Simulation summary

compound	symmetry	experiment	functional	remark	volume per atom [A^3/atom]
rock-salt TiN	Fm-3m	volume 9.51 Å³/atom (diffraction)	RPBE	-	9.8
hexagonal Sc₅Ge₃	P6₃/mcm	-	HSE06	-	20.1
orthorhombic ZnSb	Pbca	volume 24.41 Å³/atom (diffraction)	HSE06+D3	-	23.3
hexagonal Fe₂Se₃O₉	P6₃/m	volume 14.04 Å³/atom (293 K, diffraction)	revPBE+D3	D3 may have made this false	14.2
orthorhombic Fe₄O₅	Cmcm	volume 9.94 Å³/atom (diffraction)	r²SCAN0	-	9.8
tetragonal ZrSiS	P4/nmm	volume 16.86 Å³/atom (diffraction)	r²SCANh	-	17.0
mullite-type Fe₄Bi₂O₉	-	volume 13.43 Å³/atom (diffraction)	revPBE	-	14.4
monoclinic Cu₃KS₂	C2/m	volume 18.23 Å³/atom (diffraction)	rVV10	-	18.3
half-Heusler SnCoTi	-	volume 17.97 Å³/atom (diffraction)	r²SCAN+rVV10	-	17.2
wurtzite-stannite CdCu₂GeS₄	Pmn2₁	volume 19.85 Å³/atom (diffraction)	BEEF-vdW	-	20.9
D03 GaFe₃	-	GaFe3 (Pm-3m): volume 12.45 Å³/atom (diffraction)	rVV10	-	12.0
ScAg2	I4/mmm	-	PET-MAD (a learned potential that was trained on r²SCAN), at its own relaxed structure and not DFT's	-	18.7